First-principles data

ordered Sc0.5In0.5N [I4_1/amd], +1.5% (001) biaxial strain by HSE06 → calculated direct band gap 2.817 eV
BaYCuSe3 [Cmcm], -1% biaxial strain in the (001) plane by HSE06 → calculated direct band gap 2.092 eV
Cs2Li2O4Sn [C2/m], cell parameters taken from Rb2Li2SnO4 by DD-r2SCANH → calculated direct band gap 6.192 eV
Se2SnZn [R3m], under 2 GPa pressure by r2SCAN0 → calculated direct band gap 1.694 eV
Al4O7Sr [C2/c] by SCAN+rVV10 → calculated direct band gap 4.371 eV [expt.: Al4O7Sr (C2/c): optical gap 5.11 eV (powder, doped with 15% Dy3+, combustion synthesis, UV absorption)]
AgAlSe2 [R-3m] by LDA → calculated direct band gap 1.153 eV [expt.: AgAlSe2 (I-42d): band gap 2.55 eV]
chalcopyrite AgGaS2 [I-42d], ε_[001] = +1.5%, uniaxial by DD-r2SCANH → calculated direct band gap 2.600 eV [expt.: unstrained AgGaS2 (I-42d): band gap 2.7 eV]
RuAsTe [P21/c], +5.4% shear strain between [100] and [010] by HSE06 → calculated direct band gap 1.751 eV, elastic strain energy 19.56 meV atom⁻¹, τ 5.933 GPa
ordered Ga0.25Al0.75Sb0.25As0.75 [P3m1] by B3PW91 → calculated direct band gap 1.088 eV
IrO4Ta [I4_1md] by HSE06 → calculated direct band gap 2.503 eV, hole effective mass (harmonic mean over directions) 1.212 m0, shear modulus (VRH average) 96.40 GPa, polycrystalline Young's modulus (Hill) 258.6 GPa, elastic constant C11 571.5 GPa, elastic constant C12 33.55 GPa
wolframite-type MgO4W [P2/c] by HSE06 → calculated direct band gap 4.882 eV [expt.: band gap 4.95 eV (77 K, excitation threshold of thermally stimulated luminescence)]
Be4CdSSe4 [I-4m2] by DD-r2SCANH → calculated direct band gap 3.759 eV
MgCdZn3O5 [R3m] by HSE06 → calculated direct band gap 2.026 eV
orthorhombic BaSi2 by evGW@r2SCAN → calculated direct band gap 1.656 eV [expt.: BaSi2 (Pnma): smallest direct gap 1.39 eV (film, 500 nm, 295 K, direct absorption edge from photocurrent spectrum)]
Ca2CdTeO6 [R3] by DD-PBE0 → calculated direct band gap 4.703 eV [expt.: Ca2CdTeO6 (P21/c): band gap 3.9 eV (powder, diffuse reflectance)]
GeSi2 [Imma], under 2 GPa pressure by N12-SX → calculated direct band gap 1.671 eV
AgBaLaS3 [Cmcm], ε_[001] = -3%, uniaxial by HSE06 → calculated direct band gap 2.926 eV, elastic strain energy 5.714 meV atom⁻¹, uniaxial stress σ (positive in tension) -2.353 GPa
Cl6PbRbSb [P312] by r²SCAN → calculated direct band gap 3.312 eV
ordered Ga0.2Al0.8P [R3m] by HSE06 → calculated direct band gap 3.080 eV
Ga3AlP4 [P-43m] by HSE06 → calculated direct band gap 2.330 eV
CdO [Pm-3n] by HSE06 → calculated direct band gap 1.577 eV [expt.: CdO (Fm-3m): smallest direct gap 2.26 eV (polycrystal, optical, degenerate n-type, annealed at 900 C, Burstein shifted, photocurrent spectroscopy)]
F3P [Ama2] by LDA → calculated direct band gap 5.604 eV
Al5As7Ga2 [R3m] by HSE06 → calculated direct band gap 2.079 eV
CdZnGeO4 [Imma] by HSE06 → calculated direct band gap 2.375 eV
ordered Cd0.4Zn0.6S0.4Te0.6 [R3m] by r2SCANh+SOC → calculated direct band gap 0.732 eV
MgO4SnZn [Imma] by HSE06 → calculated direct band gap 3.941 eV
Cl2Cs2F4Ti [C2/m], under 3 GPa pressure by PBEsol → calculated direct band gap 3.197 eV
LiRuSbZr [F-43m] by LDA → calculated direct band gap 1.854 eV
GeSSe [P-3m1] by HSE06 → calculated direct band gap 1.293 eV
In2Sb4SnZn [I-42m] by HISS+SOC → calculated direct band gap 0.332 eV
Sr2Pb [Fm-3m] by r²SCAN → calculated direct band gap 0.716 eV
CO2 [C2/c] by MS2 → calculated direct band gap 7.069 eV